Computed values

| compound | symmetry | case | measured | functional | remark | calculated minimum direct band gap [eV] |
|---|---|---|---|---|---|---|
| monoclinic Ga2AlSbAs2 | Cm | +2% biaxial strain in the (001) plane | - | r2SCAN meta-GGA | - | 0.871 |
| hexagonal K3Bi | P63/mmc | on the lattice of K3Sb | - | PW91 | - | 0.177 |
| wurtzite ZnSe | - | - | band gap 2.83 eV (wurtzite, 300 K, direct) | PBE+D3(BJ) | - | 1.274 |
| rhombohedral ordered Mg0.5Zn0.5O | R-3m | -0.8% biaxial strain in the (0001) plane | Mg0.5Zn0.5O (alloy, P63mc): band gap 4.5 eV (film) | revPBE | - | 2.705 |
| hexagonal InTe | P63/mmc | - | InTe (P63/mmc): band gap 1.8 eV (film, 2 layers, scanning tunnelling spectroscopy) | PBEsol0 | - | 1.470 |
| h-BN | P63/mmc | +0.75% uniaxial strain along [0001] | BN (hexagonal (layered), P63/mmc): smallest direct gap 6.42 eV (film, 300 K, photocurrent excitation spectroscopy) | HSE06@PBE | - | 4.854 |
| CuAu-ordered Al0.5In0.5As | P-4m2 | - | - | HSE06 hybrid DFT | - | 1.400 |
| rhombohedral Li2BiNbO6 | R3 | - | - | PBE+U | - | 1.607 |
| rhombohedral InFeO3 | R32 | - | - | DFT (PBE) | - | 0.951 |
| trigonal In3P2As | P3m1 | - | - | GW (G₀W₀@PBE) | - | 0.660 |
| trigonal HfSiC2 | P3m1 | -3% biaxial strain in the (0001) plane | - | PW91 | - | 0.898 |
| GaAlSe3 | C2/m | - | - | PW91 | doubtful: the gap is so narrow that the bands may be crossed or inverted | 0.044 |